We ran hybrid DFT (HSE06) on a Rb substitutional on Na in monoclinic NaMgLaWO6 (space group C2/m) (1 in 4) and found that its calculated widest gap near the Fermi level is 4.579 eV and its calculated gap between filled and empty levels is 4.579 eV.
Experimentally, SrGd2O4 (Pnma) has an ordered moment of 6.8 μB (for Gd, 1.6 K, powder neutron diffraction). We ran LC-ωPBE on SrGd2O4 (space group Fd-3m) and found that its calculated widest gap near the Fermi level is 10.08 eV, its calculated gap between filled and empty levels is 10.08 eV and its largest spin moment on one atom is 6.907 μB.
As measured, HfS3 (P21/m) has an optical gap of 2.8 eV (ZrSe3 type, optical absorption). When monoclinic HfS3 (space group P21/m) is calculated with vdW-DF-cx, the calculated widest gap near the Fermi level is 1.032 eV and the calculated gap between filled and empty levels is 1.032 eV.
Experiment gives undoped SiSe2 (phase not stated) a band gap of 2.4 eV. When Pb substituting for Si (site 2 of 2) in SiSe2 (space group P21/c) (1 in 8) is calculated with HISS (remark: doubtful), the calculated widest gap near the Fermi level is 1.802 eV.
We ran hybrid DFT (HSE06) on trigonal Cd6Zn2SSe7 (space group P3m1) and found that its calculated widest gap near the Fermi level is 1.623 eV and its calculated gap between filled and empty levels is 1.623 eV.
We ran DFT (r2SCAN) on H substituting for O (site 2 of 3) in Ag6Mo2O7F3Cl (space group P3m1) (1 in 14) and found that its calculated widest gap near the Fermi level is 1.135 eV and its calculated gap between filled and empty levels is 0.937 eV.
In experiments on undoped Pb3O4 (red lead, P42/mbc), the band gap is 2.14 eV. When a Li substitutional on Pb (site 1 of 2) in orthorhombic Pb3O4 (space group Pbam) (1 in 12) is calculated with DFT (r2SCAN), the calculated widest gap near the Fermi level is 0.777 eV and the calculated gap between filled and empty levels is 0.000 eV.
We ran hybrid DFT (HSE06) on Cd substituting for Nb in rhombohedral KNbO3 (space group R3m) (1 in 7) and found that its calculated widest gap near the Fermi level is 3.222 eV, its calculated gap between filled and empty levels is 0.766 eV, its net spin moment of the cell is 3 μB and its largest spin moment on one atom is 0.651 μB.
When O substituting for Cl (3-fold site) in Na2Mn3Cl8 (space group R-3m) (1 in 16) is calculated with DD-r2SCANH, the calculated widest gap near the Fermi level is 4.191 eV, the calculated gap between filled and empty levels is 0.000 eV, the net spin moment of the cell is 29 μB and the largest spin moment on one atom is 4.604 μB.
We ran TASK on tetragonal BaCa2Ti2H14 (space group I4/mmm) and found that its calculated widest gap near the Fermi level is 2.212 eV and its calculated gap between filled and empty levels is 2.212 eV.
Experiment gives Si0.5Ge0.5 (alloy, amorphous) an optical gap of 1.43 eV (film, hydrogenated a-Si,Ge:H, about 50 at.% Ge, magnetron sputtered, Tauc plot). We ran hybrid DFT (HSE06) on SiGe (space group R3) and found that its calculated widest gap near the Fermi level is 0.931 eV and its calculated gap between filled and empty levels is 0.931 eV.
When undoped BaMoO4 (scheelite, I41/a) is measured, the optical gap is 4.47 eV (powder, ball-milled 30 min at 850 rpm, crystallite size 27 nm, UV-Vis absorption). We ran r2SCAN0 on a Ga substitutional on Mo in tetragonal BaMoO4 (25% Ga) and found that its calculated widest gap near the Fermi level is 2.411 eV, its calculated gap between filled and empty levels is 1.505 eV, its net spin moment of the cell is 3 μB and its largest spin moment on one atom is 0.803 μB.
In the lab, undoped Ta2O5 (phase not stated) shows a band gap of 4.2 eV (300 K). We ran DFT (r2SCAN) on an Y substitutional on Ta in orthorhombic Ta2O5 (space group Pmmn) (25% Y) and found that its calculated widest gap near the Fermi level is 2.194 eV and its calculated gap between filled and empty levels is 2.194 eV.
We ran DD-RSH-CAM on wurtz-stannite MgCu2SiSe4 and found that its calculated widest gap near the Fermi level is 2.699 eV and its calculated gap between filled and empty levels is 2.699 eV.
When a neutral missing Rb atom (16-fold site) in monoclinic Rb4Au2O (space group C2/m) (35-atom cell) is calculated with optB88-vdW, the calculated widest gap near the Fermi level is 0.486 eV and the calculated gap between filled and empty levels is 0.044 eV.
We ran mBJ on orthorhombic MgHgSeTe (space group Pmm2) and found that its calculated widest gap near the Fermi level is 1.271 eV and its calculated gap between filled and empty levels is 1.271 eV.